Calculated properties

| Crystal | Symmetry | System | Theory | Remark | Result | observed |
|---|---|---|---|---|---|---|
| BiSbSeTe2 | - | two-dimensional structure, uniaxially strained in-plane by +1.6%, normal to a shortest lattice vector | RPBE+D3 | - | elastic strain energy 1.436 meV per atom; 2D uniaxial stress σ (positive in tension) 0.986 N/m | - |
| ZnGeN2 | R3m | ε_[0001] = +2%, uniaxial | DFT (PBE) | - | calculated band-gap energy 0.0 eV | unstrained ZnGeN2 (orthorhombic, Pna21): band gap = 3.3 eV |
| ScInNP | P3m1 | - | DFT (PBE) | - | minimum optical phonon frequency ω_min at the Γ point (imaginary modes negative) 91.67 cm⁻¹ | - |
| PbBaH4 | P-6m2 | - | DFT (PBE) | - | electronic DOS in a window of about ±0.2 eV centered on the Fermi energy 0.048 states/eV per atom | - |
| TiO2(B) | C2/m | -1.6% (001) biaxial strain | Buckingham (force field) | - | elastic strain energy 7.691 meV per atom; direction-averaged in-plane stress σ_ip (positive for tension) -6.665 GPa | - |
| PdNiSi2 | Pmn21 | - | vdW-DF | - | electronic DOS in a window of about ±0.2 eV centered on the Fermi energy 0.333 states/eV per atom | - |
| Mg3Cd3S5Se | Pmm2 | - | DFT (PBEsol) | - | modulus of rigidity (Hill average) 42.62 GPa; VRH Young's modulus 108.3 GPa; Hill-averaged Poisson ratio 0.270; longitudinal acoustic velocity (polycrystalline average) 5.364 km s⁻¹; transverse sound velocity v_t of the polycrystalline aggregate 3.010 km s⁻¹ | - |
| ScAuCl4 | C2/m | - | hybrid DFT (HSE06) | - | calculated band-gap energy 2.4 eV | - |
| cubic ZrCaO3 | - | - | MACE-MPA-0 (machine-learned potential) | - | minimum optical phonon frequency ω_min at the Γ point (imaginary modes negative) -162.3 cm⁻¹ | - |
| CrCuS2 | R-3m | - | DFT (PBEsol) | doubtful | directional harmonic mean hole mass ⟨1/m_h*⟩⁻¹ 0.497 m0 | - |
| Sn2Zn2GeO8 | C2/m | - | DFT (r2SCAN) | - | mean bond length between the Zn site and its 4 nearest neighbours 1.960 Å | - |
| L12 PdAu3 | Pm-3m | - | DFT (r2SCAN) | - | average band velocity magnitude at E_F 8.895 10⁵ m/s | - |
| NbWS2Se2 | - | sheet, +0.5% uniaxial strain along a shortest lattice vector | DFT (PBEsol) | - | electronic DOS in a window of about ±0.2 eV centered on the Fermi energy 0.520 states/eV per atom; elastic strain energy 0.243 meV per atom; 2D uniaxial stress σ (positive in tension) 0.557 N/m | - |
| InAgCs2Cl6 double perovskite | - | at a pressure of 1 GPa | DFT (PBE) | without LO-TO splitting | maximum zone-center phonon frequency (no LO-TO splitting) 269 cm⁻¹ | InAgCs2Cl6 (Fm-3m) at ambient pressure: highest zone-centre phonon = 298 cm⁻¹ (powder, Raman spectroscopy) |
| PtVTe4 | P2/m | at a pressure of 6 GPa | DFT (PBEsol) | - | longest Pt–neighbour distance in the first coordination sphere 2.698 Å; dilatation ΔV/V -8.433 % | - |
| HfTiSr2O6 | P4mm | - | MACE-MPA-0 (machine-learned potential) | - | formation energy -3.4 eV/atom | - |
| InGaNAs | P3m1 | +2.4% uniaxial strain along [11-20], other dimensions held | PW91 | - | calculated band-gap energy 0.0 eV | - |
| SnTiSSe3 | - | two-dimensional structure | DFT (r2SCAN) | - | electronic DOS in a window of about ±0.2 eV centered on the Fermi energy 0.174 states/eV per atom | - |
| jadeite (AlNaSi2O6) | - | - | DFT (PBE) | - | m_e* 0.43 m0 | - |
| Zn2STe | P3m1 | - | DFT (PBEsol) | - | calculated band-gap energy 0.2 eV | ZnS0.5Te0.5 (alloy): band gap = 2.36 eV |
| AgBiO2 | R-3m | - | DFT (PBEsol) | - | static k value 55 | - |
| rutile GeO2 | - | +3.38% [110]/[001] shear strain | rigid-ion Morse (force field) | - | elastic strain energy 5.675 meV per atom; τ_shear 5.730 GPa | - |
| CrN | P63/mmc | - | DFT (r2SCAN) | - | formation energy -0.5 eV/atom | CrN (Fm-3m): formation enthalpy = -29.8 kcal/mol (298 K) |
| ZnSiN2 | P-6m2 | - | DFT (LDA) | without LO-TO splitting | maximum zone-center phonon frequency (no LO-TO splitting) 723 cm⁻¹ | - |